formula & space group & case & functional & remark & result & experimental value \\
\hline
CdZn$_{5}$O$_{6}$ & P3m1 & In atom occupying a Zn lattice site (In$_\text{Zn}$) (site 2 of 5), In doping level: 20% & DFT (PBE) & doubtful & total spin magnetic moment of the cell 0.188 μ_B; largest single-site spin moment (m$_{max}$) 0.047 μ_B & - \\
orthorhombic platinum monogermanide & - & - & LAK & doubtful: it includes the strain energy of another functional's geometry & E$_{f}$ -0.41 eV per atom & formation enthalpy -90.79 kJ/mol, or -0.4705 eV/atom (direct synthesis calorimetry) \\